LuSe (#216) by GGA-PBE => theoretical bandgap energy 0.00 eV
InNaO₂ (#166) by r2SCAN+D3(BJ) => theoretical bandgap energy 1.31 eV [observed: InNaO2 (rhombohedral delafossite, R-3m): band gap = 3.9 eV (powder, diffuse reflectance spectroscopy)]
AgBiBr₆Cs₂ (#123), P4/mmm atomic arrangement with 67% mixed pairs by RPBE+D3 (remark: doubtful: the gap is so narrow that the bands may be crossed or inverted) => theoretical bandgap energy 0.14 eV [observed: AgBiBr6Cs2 (double perovskite, Fm-3m): band gap = 2.19 eV]
α-Li₂O, P = 3 GPa by GGA-PBE => theoretical bandgap energy 4.97 eV [observed: Li2O (Fm-3m) at ambient pressure: band gap = 8.0 eV (single crystal)]
NbS₄W (#187), shear strain of +2.25% between the [11̄00] and [112̄0] directions by GFN1-xTB (tight binding) => theoretical bandgap energy 0.00 eV
W2CTa (R-3m) by PBEsol+SOC => theoretical bandgap energy 0.00 eV
As₂BaO₈Pb₂ (#1), +2% (010) biaxial strain by PBE0@PBE => theoretical bandgap energy 5.39 eV
Pb₂SeSnTe₂ (#44), +0.8% (010) biaxial strain by mBJ => theoretical bandgap energy 0.66 eV
GeO₄Ti (#216), P = 6 GPa by GW (G0W0 from PBE) => theoretical bandgap energy 7.09 eV
C₂Na₂Pd (#164) by HSE06@PBE => theoretical bandgap energy 1.63 eV [observed: smallest direct gap = 2.09 eV (powder, diffuse reflectance)]
CdMg₂O₄Zn (#123), +1.5% (001) biaxial strain by LDA (VWN) (remark: doubtful: so small a gap may close between the k-points) => theoretical bandgap energy 0.02 eV
Ge₂Pb₂Se₃Te (#6) by rev-vdW-DF2 => theoretical bandgap energy 0.28 eV